Calculated properties

1. MgZn3S3Se (space group R3m): PBEsol length of lattice vector a 3.887 Å, c lattice constant 38.18 Å
2. PbSiGe2(11-20) slab (space group R3m), 12.7 Å film: LDA (remark: doubtful: it includes the strain energy of another functional's geometry) specific surface energy 0.7 J/m2
3. calcite-type GaBO3 (space group R-3c), B-site Sn, 1 in 8: PBEsol substitutional energy 6.5 eV
4. MoAl5 (space group P6322): r2SCAN length of lattice vector a 4.869 Å, c lattice constant 8.826 Å [measured: a = 4.912, c = 8.86 Å (diffraction)]